B2 ErZn, uniaxial strain ε = -1% along [110] / PET-OMat-S (machine-learned potential) / energy relative to the unstrained cell 0.618 meV/atom / uniaxial stress, positive in tension -0.884 GPa
Al3 B1 Ga2 N6 (Cm) / r2SCAN / hole mass (harmonic mean over directions) 0.704 m_e
Al1 H4 Tl1 (I4/mcm), +4.5% (001) biaxial strain / HSE06 / computed band gap 1.00 eV
BaZn4Si3 (P4/mmm) / r2SCAN+rVV10 / formation energy -0.20 eV per atom
Ba2HfTiO6 (Fm-3m) / PBEsol (remark: doubtful: the cells may differ in a second way, such as a distortion that only some of them made, so their differences needn't come from the stated change) / density 7.405 g/cm³ / mean distance to the nearest neighbour 2.167 Å
anatase-type ZrO2, under an applied pressure of 3 GPa / PBE / computed smallest direct gap 4.144 eV [measured: ZrO2 (monoclinic, P21/c) at ambient pressure: smallest direct gap = 5.3 eV (electron energy loss spectroscopy)]
MgIr2Sn (Fm-3m) / PBE / volume 16.1 Å³ per atom
Pb2AlTaO6 (P4/mmm) / r2SCAN / formation energy -2.46 eV per atom